{"compound": "perovskite LaLuO3", "method": "DFT (PBEsol)", "volume [Å^3/atom]": 14}
{"compound": "Bi2InSbS2Te4", "space_group": "Pm, monoclinic", "method": "SevenNet-l3i5+D3(BJ) (machine-learned potential)", "volume [Å^3/atom]": 29}
{"compound": "Si3Ge2C3", "space_group": "Fmm2, orthorhombic", "method": "DFT-LDA", "volume [Å^3/atom]": 13}
{"compound": "Si8GeC5Sn2", "space_group": "P3m1, trigonal", "method": "DFT (PBE)", "volume [Å^3/atom]": 15}
{"compound": "titanium nickel silicide TiNiSi", "space_group": "F-43m, cubic", "method": "DFT (PBE)", "volume [Å^3/atom]": 14, "measured": "TiNiSi (Pnma): volume = 13.19 Å³/atom (diffraction)"}
{"compound": "β-MgCl2", "space_group": "P-3m1", "method": "rev-vdW-DF2", "volume [Å^3/atom]": 22, "measured": "volume = 22.68 Å³/atom (diffraction)"}
{"compound": "tetragonal NaNbO3", "space_group": "P4/mbm, tetragonal", "method": "DFT (PBEsol)", "volume [Å^3/atom]": 12, "measured": "NaNbO3 (Pbcm): volume = 11.88 Å³/atom (diffraction)"}
{"compound": "Si3Ge2Sn", "space_group": "P3m1, trigonal", "method": "PET-OMat-S (machine-learned potential)", "volume [Å^3/atom]": 24}
{"compound": "ThFe2CSi", "space_group": "Cmcm, orthorhombic", "method": "DFT (PBEsol)", "volume [Å^3/atom]": 14}
{"compound": "B1 InN", "method": "PET-OMat-S (machine-learned potential)", "volume [Å^3/atom]": 13, "measured": "InN (P63mc): volume = 15.39 Å³/atom (diffraction)"}
{"compound": "Sb4SeS2Te3", "space_group": "P1", "method": "PBE+D3(BJ)", "volume [Å^3/atom]": 28}
{"compound": "CoCuSbAs", "space_group": "P3m1, trigonal", "method": "MACE-MPA-0 (machine-learned potential)", "volume [Å^3/atom]": 17}
{"compound": "Mg2Cd2CaZnO6", "space_group": "Cm, monoclinic", "method": "SevenNet-0 (machine-learned potential)", "volume [Å^3/atom]": 15}
{"compound": "GeSiO4", "space_group": "Cc", "method": "rigid-ion Morse (force field)", "remark": "doubtful: it relaxed to a cell whose proportions differ from the given one's by over 8%", "volume [Å^3/atom]": 21}
{"compound": "CdZnTe2", "space_group": "P3m1", "method": "Stillinger-Weber (force field)", "volume [Å^3/atom]": 31}
{"compound": "Fe2PtNi intermetallic", "space_group": "Pmmm, orthorhombic", "method": "DFT (PBEsol)", "volume [Å^3/atom]": 12}
{"compound": "yttrium indium nitride Y3InN4", "space_group": "Pmmm, orthorhombic", "method": "DFT (PBEsol)", "volume [Å^3/atom]": 14}
{"compound": "Si5Ge3", "space_group": "P-43m", "method": "r2SCAN meta-GGA", "volume [Å^3/atom]": 21}
{"compound": "MnFe2Ni3", "space_group": "Pmmm", "method": "MEAM (force field)", "volume [Å^3/atom]": 12}
{"compound": "ruthenium oxide RuO2", "space_group": "P42/mnm, tetragonal", "method": "DFT (PBEsol)", "volume [Å^3/atom]": 10, "measured": "volume = 10.45 Å³/atom (diffraction)"}
{"compound": "TaCo2Ag intermetallic", "space_group": "Fm-3m, cubic", "method": "DFT (PBE)", "volume [Å^3/atom]": 14}
{"compound": "ordered BiSbSe0.5Te2.5", "space_group": "C2/m, monoclinic", "method": "PBE+D3(BJ)", "volume [Å^3/atom]": 32}
{"compound": "yttrium indium nitride YInN2", "space_group": "P4/mmm, tetragonal", "method": "DFT (PBE)", "volume [Å^3/atom]": 14}
{"compound": "ordered InTe0.5Se0.25S0.25", "space_group": "Pm, monoclinic", "method": "PBE+D3(BJ)", "volume [Å^3/atom]": 31}
{"compound": "rocksalt PbS", "method": "DFT-LDA", "volume [Å^3/atom]": 24, "measured": "volume = 26.06 Å³/atom (250 K, diffraction)"}
{"compound": "InGa2Al2As5", "space_group": "Cm", "method": "DFT (PBE)", "volume [Å^3/atom]": 25}
{"compound": "ruthenium platinum nickel silicide RuPtNi2Si4", "space_group": "Pm, monoclinic", "method": "PET-OMat-S (machine-learned potential)", "volume [Å^3/atom]": 13}
{"compound": "indium selenide InSe", "space_group": "R3m, rhombohedral", "method": "PBE+D3(BJ)", "volume [Å^3/atom]": 29}
{"compound": "ordered Cd0.5Zn0.5O", "space_group": "P3m1, trigonal", "method": "DFT (PBEsol)", "volume [Å^3/atom]": 14}
{"compound": "PbSiCSn", "space_group": "Cm, monoclinic", "method": "r2SCAN meta-GGA", "volume [Å^3/atom]": 22}
{"compound": "hexagonal Na3Sb", "method": "PET-OMat-S (machine-learned potential)", "volume [Å^3/atom]": 30, "measured": "volume = 29.48 Å³/atom (diffraction)"}
{"compound": "Hf4PdCd intermetallic", "space_group": "C2/m, monoclinic", "method": "DFT (PBE)", "volume [Å^3/atom]": 21}